Q: What does Boltzmann equation in r2SCAN give for Mg2Sc3CrS8 (R-3m) (remark: without scattering by spins)?
A: The κph anisotropy ratio (max/min, 300 K, r2SCAN-BTE) is 1.02, the worst-direction phonon thermal conductivity kph at 300 K (Boltzmann transport, r2SCAN) is 11.51 W/mK and the directionally averaged lattice contribution to the thermal conductivity at 300 K (DFT, r2SCAN) is 11.6 W/mK.

Task: estimate the r2SCAN result for Na3AlF6 (P21/c).
Answer: mean atomic volume 12 Å^3/atom
In the lab, it shows a volume of 11.79 Å³/atom (295 K, diffraction).

Q: What does r2SCANh give for β-tantalum oxynitride?
A: The mean atomic volume is 11 Å^3/atom.
Experiment gives TaON (P21/c) a volume of 10.66 Å³/atom (diffraction).

Task: estimate the r2SCAN result for Y12Co6Bi (Im-3).
Answer: ρ 5.82 g/cm3, decomposition energy (negative if stable) 13 meV per atom, atomisation energy per atom 4.41 eV per atom and DOS(EF) 0.53 per eV per atom

Q: What does r2SCAN, with independent particles give for La2Sc2O (P4/mmm)?
A: The k (film, λ = 193 nm) is 1.51, the film RI at 193 nm is 0.98 and the thickness giving an optical density (OD) of 3 at a wavelength of 193 nm is 75 nm.

Task: estimate the PBEsol result for NaB6 (Pm-3m) (wavelength: 800, thickness: 10).
Answer: lowest plasma energy ħω_p over all polarisations 4.85 eV, median-to-maximum ratio of the plasma frequencies along the three principal axes 1, energy width ΔE of the transparent range above the lowest plasmon resonance 1.28 eV, reflectivity R(λ = 800 nm) 89 %, negative of the ratio of the real to the imaginary part of the permittivity at 800 nm 6.23 and CIE L* 49

Q: What does r2SCAN's bands fitted to HSE06's (with spin-orbit coupling) give for K2PtSe2 (Immm)?
A: The energy gap Eg of the band structure used, at the HSE06+SOC level is 2.00 eV.

Q: What does r2SCAN give for platinum monoxide (P42/mmc)?
A: The E_f is -0.4 eV per atom.
As measured, it has a formation enthalpy of -71.2 kJ/mol (298 K).

Q: What does Boltzmann equation in the hybrid HSE06 give for MgCd2ZnTe4 (I-4)?
A: The wave-like tunneling fraction of κL at 300 K from the Boltzmann transport equation with HSE06 is 1.29 %, the κL,max/κL,min at 300 K (HSE06, BTE) is 1.05, the κL along the lowest-κ direction at 300 K (HSE06, BTE) is 5.26 W/mK, the average fractional linewidth Γ/ω at T = 300 K from the HSE06 phonon BTE is 1.23 % and the HSE06 lattice thermal conductivity κ_lat at 300 K, averaged over x, y and z is 5.4 W/mK.

Q: What does r2SCAN give for Sr3CaIrO6 (R-3c) (remark: the magnetic order is undecided)?
A: The magnetic moment per atom is 0.1 μ_B/atom.

Q: What does harmonic phonons (r2SCAN+U, with PBEsol+U's Born charges) give for Sr7Mn4O13 (P21/c)?
A: The lowest optical phonon frequency at Γ from r2SCAN+U (negative if imaginary) is 73 cm^-1, the ⟨ωph⟩ (r2SCAN+U) is 296 cm^-1, the zero-point vibrational energy (ZPVE) calculated with r2SCAN+U is 55.1 meV per atom, the highest r2SCAN+U phonon frequency is 763 cm^-1 and the CV/V (r2SCAN+U, harmonic, T = 298 K) is 2.418 MJ/(m³·K).

Task: estimate the r2SCAN result for the (111) surface of Hf6Rh7Ga16 (Fm-3m).
Answer: surface energy γ 1.6 J/m2